Computed values

Li3PS4 [I-42m] by HSE06 hybrid DFT => calculated smallest direct gap 3.983 eV
MoS2, sheet, -1.6% uniaxial strain in its plane, at right angles to a shortest lattice vector by DFT-LDA => calculated smallest direct gap 1.965 eV
Sc2Ge2Te5 [P-3m1] by GLLB-SC => calculated smallest direct gap 1.199 eV
SnGe2SeTe2 [P3m1] by HSE06@PBE => calculated smallest direct gap 0.458 eV
cubic Ag2O [Pn-3m] by HSEsol => calculated smallest direct gap 1.190 eV [measured: band gap = 1.2 eV]
Ag2H2OSe [Pm], +3% [010]/[100] shear strain by HSE06+D3(BJ) (remark: doubtful: the step to a band edge, which was taken from another method's bands, may not hold here) => calculated smallest direct gap 0.634 eV
Al3P2As [I-4m2], constrained to the Ga3P2As lattice by GW (G0W0@PBE) => calculated smallest direct gap 2.545 eV
MgZn4O5 [Imm2], -1.2% [010] uniaxial strain by r2SCAN meta-GGA => calculated smallest direct gap 1.553 eV [measured: Zn0.8Mg0.2O (alloy, Fm-3m): smallest direct gap = 4.73 eV (film, abstract says band gap)]
Sn2Ge3SiN8 [Pm], +1% biaxial strain in the (001) plane by PBE0@PBE => calculated smallest direct gap 3.122 eV
Mg4PCl5 [P-62m] by WC => calculated smallest direct gap 2.774 eV
NaNCO [R3m], +0.8% [0001] uniaxial strain by DFT-LDA => calculated smallest direct gap 4.503 eV
Al2AsP [P3m1], under biaxial strain of -1.5% in the (10-10) plane by HSE06@PBE => calculated smallest direct gap 2.479 eV
Cu3TeS3Cl [R3m], -0.8% biaxial strain in the (0001) plane by DFT (PBE) => calculated smallest direct gap 0.968 eV
InGa3Al2N6 [Cm], +2% [100] uniaxial strain by PBE0@PBE => calculated smallest direct gap 3.526 eV
Ba2HgB2O6 [R-3m], under 7.5 GPa pressure by PBE0@PBE => calculated smallest direct gap 4.255 eV
Li2BiNbO6 [R-3] by GW (G0W0@PBE) => calculated smallest direct gap 2.503 eV
Pb5HgS6 [P-6m2] by GLLB-SC => calculated smallest direct gap 1.668 eV
sulvanite Cu3NbS4 by HSE06 hybrid DFT => calculated smallest direct gap 3.059 eV
Ga2O3 [R-3] by DFT (PBEsol) => calculated smallest direct gap 2.893 eV [measured: Ga2O3 (β, C2/m): smallest direct gap = 4.9 eV (ARPES)]
Al4AsP3 [P-43m], constrained to the Ga4AsP3 lattice by PBE0@PBE => calculated smallest direct gap 2.608 eV
La2PbHfO6 [R-3], under 3 GPa pressure by HSE06@PBE => calculated smallest direct gap 3.639 eV
Ga2PAs [Cm], under biaxial strain of +1.5% in the (001) plane by DFT-LDA => calculated smallest direct gap 0.455 eV [measured: GaP0.5As0.5 (alloy, F-43m): smallest direct gap = 2.04 eV (polycrystal, 1e+17 carriers per cm³, 300 K, electroreflectance)]
GeSi4C5 [P3m1] by DFT-LDA => calculated smallest direct gap 2.988 eV
CaPbSn2O6 [P4/mmm] by HSE06@PBE => calculated smallest direct gap 4.395 eV